Crystal, Symmetry, Case, Functional, Remark, Result, experimental value
Pb3STeSe, C2/m, -, PBEsol, -, K_0 51 GPa, -
YAlCl6, C2, -, rVV10, -, formation enthalpy -2.10 eV/atom, -
MnTiBa2O6, Fm-3m, -, PBEsol+SOC, not the ground state, largest local magnetic moment (spin contribution) 2.606 μ_B; maximum absolute local orbital moment 0.022 μ_B, -
GaHfCo2, P4/mmm, +1.5% biaxial strain in the (001) plane, r2SCAN, -, "near-Fermi-level density of states (DOS, window half-width ≈ 0.2 eV) 0.803 states/eV per atom; average v_F 2.633 10⁵ m/s; average in-plane stress (tensile positive) 2.519 GPa", -
V2Pd, C2/m, -, LDA, -, "near-Fermi-level density of states (DOS, window half-width ≈ 0.4 eV) 1.062 states/eV per atom", -
NiFeP, P-62m, -, r2SCAN, -, unit cell dimension a 5.801 Å; cell length c 3.426 Å; ρ 7.261 g/cm³; ⟨d_NN⟩ 2.258 Å; shortest Ni–neighbor distance in the first coordination shell 2.194 Å; maximum first-shell bond length around nickel 2.266 Å, -
SnB2O3H2, P31m, -, r²SCAN+rVV10, -, mean atomic volume 9.7 Å³ per atom, -
In2ScAlO6, R-3, -, r²SCAN+rVV10, -, electron effective mass m* 0.35 m0, -
magnesium aluminate spinel, Fd-3m, "+2.4% uniaxial strain along [111], other dimensions held", PBEsol, without LO-TO splitting, highest Γ-point phonon frequency 722 cm⁻¹, "unstrained MgAl2O4 (cubic spinel, Fd-3m): highest zone-centre phonon = 768 cm⁻¹ (single crystal, confocal Raman)"
Ba2Ag2SeTeF2, P4mm, -1.5% biaxial strain in the (100) plane, optB88-vdW, -, mean atomic volume 24.0 Å³ per atom, -
CaFr2H4, I4/mmm, -, r²SCAN+SOC, -, mean atomic volume 24.2 Å³ per atom, -
WNbTa2O6, R3, -, HSE06, -, theoretical electronic band gap 0.00 eV, -
TaNbAsP, Imm2, -, rSCAN, -, formation enthalpy -0.90 eV/atom, -
Pd3W2Nb, P4/mmm, -, PBEsol, -, stiffness matrix element C33 397.1 GPa; stiffness matrix element C44 149.6 GPa; free-carrier plasma energy averaged over all directions 5.858 eV; intraband plasma frequency ω_p (E ∥ ab) 6.096 eV; mean ρ_0 × λ over crystal directions 9.133 10⁻¹⁶ Ω m²; in-plane ρ_0 × λ (⊥ c) 8.451 10⁻¹⁶ Ω m², -
AsOF, P-1, at 4 GPa, HSE06+D3, -, mean atomic volume 13.2 Å³ per atom, -
TlIn4IBr4, Imm2, -, HSE06, -, theoretical electronic band gap 1.97 eV, -